KAlO2 (Pbca): theory against experiment

Volume: calculated: HSE06 14.38 Å³/atom; r2SCAN 14.25 Å³/atom; r2SCAN+rVV10 14.07 Å³/atom; PBEsol 14.23 Å³/atom; MACE-MPA-0+D3(BJ) (machine-learned potential) 14.44 Å³/atom; LDA 13.54 Å³/atom | measured: 14.35 Å³/atom (diffraction); 14.35 Å³/atom (300 K, diffraction)
Formation energy: calculated: HSE06 -2.648 eV/atom; r2SCAN+rVV10 -2.851 eV/atom; r2SCAN -2.811 eV/atom | measured: -1141 kJ/mol, or -2.956 eV/atom (formation enthalpy, 298 K)